cubic ScMg<sub>4</sub>Na in F-43m, no. 216; SevenNet-0 (machine-learned potential); aggregate compressional wave velocity V<sub>P</sub>: 5.476 km s⁻¹; speed of sound (shear waves, polycrystal): 2.762 km s⁻¹; Debye temperature derived from elastic moduli: 313.4 K
cubic In<sub>4</sub>PN<sub>3</sub> in P-43m, no. 215; DFT (LDA) (remark: doubtful); empirical-model Hv: 5.778 GPa; aggregate compressional wave velocity V<sub>P</sub>: 5.085 km s⁻¹; speed of sound (shear waves, polycrystal): 2.464 km s⁻¹; Debye temperature derived from elastic moduli: 317.4 K
Al2B3N4P in Imm2; MACE-MPA-0+D3(BJ) (machine-learned potential); ΔE<sub>f</sub>: -0.87 eV atom⁻¹
trigonal GaBP<sub>2</sub> in P3m1, no. 156, uniaxially strained by +1% along [0001]; PET-MAD-S 1.6 (machine-learned potential); mean atomic volume: 15.8 Å^3/atom
trigonal HfTi<sub>2</sub>CN<sub>2</sub> in P3m1, no. 156, uniaxially strained by +1% along [0001]; DFT-PBE; mean atomic volume: 10.6 Å^3/atom
rock-salt rubidium fluoride in Fm-3m, no. 225; MACE-MPA-0 (machine-learned potential); mean atomic volume: 23.4 Å^3/atom; vs experiment: volume 22.43 Å³/atom (diffraction)
tetragonal NiCoW<sub>2</sub> in P4/mmm, no. 123; PET-OMat-S (machine-learned potential) (remark: not the ground state); lowest optical phonon frequency at Γ (imaginary shown as negative): 97.67 cm⁻¹
tetragonal Zn<sub>4</sub>CdTe<sub>5</sub> in I-4m2, no. 119, under biaxial strain of +1% in the (001) plane; MACE-MPA-0 (machine-learned potential); strain energy: 0.927 meV/atom; average in-plane stress (σ<sub>xx</sub> + σ<sub>yy</sub>)/2 (tensile > 0): 0.471 GPa